We ran PET-OMAD-S (machine-learned potential) on Au5Bi (R32) and found that its elastic tensor component C11 is 128.2 GPa, its elastic tensor component C12 is 128.1 GPa, its elastic tensor component C13 is 123.9 GPa, its elastic tensor component C33 is 166.4 GPa and its elastic tensor component C44 is 15.43 GPa.

We ran GGA-PBEsol on SnFe4Si3 (R3) and found that its magnetic moment per atom is 0.50 Bohr magnetons per atom.

When AuIn3Ag3Sb (Pmm2) is calculated with GGA-PBEsol, the average volume per atom is 21.0 Å^3/atom.

When h-BN (P63/mmc) (-2.4% axial strain in the [11-20] direction) is calculated with rev-vdW-DF2, the average volume per atom is 8.7 Å^3/atom. In experiments on unstrained BN (P63/mmc), the volume is 9.04 Å³/atom (diffraction).

When L12 NiFe3 (Pm-3m) (pressure: 3 GPa) is calculated with EAM (force field), the average volume per atom is 11.3 Å^3/atom.

When Pb2Cs2Br5I (Cmmm) is calculated with LDA, the theoretical E_g (direct) is 1.311 eV.

When GaBNP (P3m1) is calculated with r2SCAN+rVV10, the average volume per atom is 13.2 Å^3/atom.

We ran GGA-PBEsol on CuPt-ordered Ga2PAs (R3m) and found that its bulk modulus B_0 is 77 GPa.

When Ag2CoBi (Fm-3m) is calculated with GGA-PBEsol, the largest atomic spin magnetic moment is 1.517 μ_B.

When CuAl (Pmmn) (+1.2% (010) biaxial strain) is calculated with PET-MAD-S 1.6 (machine-learned potential), the average volume per atom is 13.4 Å^3/atom. In the lab, unstrained CuAl (C2/m) shows a volume of 14.03 Å³/atom (diffraction).

We ran LDA on YSi2 (P6/mmm) (+3% (0001) biaxial strain) and found that its lowest zone-center optical phonon frequency (negative if imaginary) is 149.3 cm-1.

We ran MACE-MPA-0 (machine-learned potential) on ScInO3 (Pm-3m) and found that its isotropic aggregate V_P is 6.072 km/s, its transverse wave speed c_T in a polycrystalline solid is 3.103 km/s and its Debye temperature from elastic constants is 432.4 K.

We ran rSCAN on CsGaOS (Pmm2) (on the lattice of CsGaOSe) and found that its theoretical energy band gap is 0.00 eV.

When ScSbSe2Te (R3m) is calculated with PBE+D3(BJ), the hole eff. mass (directional harmonic avg.) is 0.776 mₑ.

We ran LDA on PbAs (P-6m2) and found that its electronic density of states near the Fermi level (within about 0.2 eV) is 0.552 states/eV per atom and its average Fermi velocity is 9.879 10⁵ m/s.

We ran PET-OMat-S (machine-learned potential) on RuSrO3 (Imma) (+1.5% (001) biaxial strain) and found that its energy difference ΔE with respect to the unstrained lattice is 4.424 meV/atom and its mean biaxial stress (tension positive) is 3.662 GPa.

We ran HSE06@PBE on NaK2Cl3 (P-3m1) and found that its theoretical energy band gap is 6.25 eV.

When Al3Cu5 (P-6m2) is calculated with r²SCAN (remark: doubtful: it includes the strain energy of another functional's geometry), the formation energy per atom is -0.14 eV/atom.

When gamma-TaNO is calculated with HSE06@PBE, the theoretical energy band gap is 3.61 eV. When it is measured, the band gap is 2.03 eV (powder, optical).

We ran GGA-PBEsol on Hf3CN2 (P6322) (+0.8% (0001) biaxial strain) and found that its average volume per atom is 11.8 Å^3/atom.

We ran PBEsol+D3(BJ) on moganite (SiO2) and found that its theoretical E_g (direct) is 5.985 eV. When SiO2 (P42/mnm) is measured, the optical gap is 8.75 eV (single crystal, 290 K, optical absorption threshold).

We ran LDA on Fe4P (Pm-3m) and found that its magnetic moment per atom is 1.77 Bohr magnetons per atom.

We ran GGA-PBEsol on ZnMg2O3 (Pmmm) (pressure: 1.5 GPa) and found that its average volume per atom is 9.4 Å^3/atom.

When Zn2SSe (P-4m2) (+0.8% (110) biaxial strain) is calculated with GW (G₀W₀@PBEsol), the theoretical E_g (direct) is 2.317 eV.